1. lithium orthovanadate in Pmn2_1, -1.6% uniaxial strain along [010]: PBE (remark: without LO-TO splitting) highest Γ-point phonon frequency 825 cm-1; vs experiment: unstrained Li3VO4 (Pmn21): highest zone-centre phonon 884 cm⁻¹ (powder, infrared absorption)
2. B-tantala: HSE06@PBE calculated energy gap 4.9 eV; vs experiment: Ta2O5 (phase not stated): band gap 3.9 eV
3. δ-tungsten mononitride in P-6m2: CHGNet 0.3.0 (machine-learned potential) min. optical phonon freq. at Γ (imag. as negative) 227.5 cm-1
4. Mo2VCsO8 in P-3m1: PBEsol formation energy -2.2 eV/atom
5. ordered In0.5Ga0.5S, freestanding sheet: PBEsol calculated energy gap 2.0 eV
6. L11 CuPt in R-3m, +1% biaxial strain in the (0001) plane: BLYP (remark: doubtful) strain-induced change in total energy 2.209 meV per atom
7. LaNaTi2O6 in P4/mmm: MACE-MPA-0 (machine-learned potential) min. optical phonon freq. at Γ (imag. as negative) -40.25 cm-1
8. MgMoO4 in I41/amd: MACE-MPA-0 (machine-learned potential) cell volume per atom 13 A^3/atom; vs experiment: MgMoO4 (C2/m): volume 13.23 Å³/atom (293 K, diffraction)
9. KI in Fm-3m: HSE06@PBE calculated lowest direct band-gap energy E_dir 4.828 eV; vs experiment: band gap 6.0 eV (rocksalt)
10. ordered Mg0.25Zn0.75O in I-42m: PBEsol cell volume per atom 12 A^3/atom
11. zirconium silicate in P4/nbm, +3% shear strain between [100] and [001]: r²SCAN (remark: doubtful) electron effective mass 2.07 m_e
12. demicheleite-(Br) (bismuth sulfobromide), +0.75% uniaxial strain along [010]: r²SCAN+D3(BJ) cell volume per atom 27 A^3/atom; vs experiment: unstrained BiSBr (Pnma): volume 26.00 Å³/atom (diffraction)
13. Ni2PdCoSi8 in Cm: r²SCAN unit-cell edge length a 12.77 Å, b-axis lattice constant 3.826 Å, c lattice constant 6.700 Å, mass density 5.215 g/cm3, mean distance to the closest neighbouring atom 2.317 Å, interaxial angle β in the conventional cell 99.29 deg
14. Si3C5 in P-43m, -2.25% biaxial strain in the (001) plane: r²SCAN (remark: without LO-TO splitting) highest Γ-point phonon frequency 954 cm-1
15. ScAgGe2O6 in R-3: PBEsol mass density 4.894 g/cm3, mean distance to the closest neighbouring atom 1.991 Å, unit-cell edge length a 5.129 Å, c lattice constant 17.61 Å, mean distance between the scandium site and the 6 closest atoms 2.103 Å
16. niobium diboride in P6/mmm, on the lattice of ZrB2: r²SCAN N(E) within ~0.2 eV of EF 0.410 states/eV per atom, average Fermi velocity 7.456 10⁵ m/s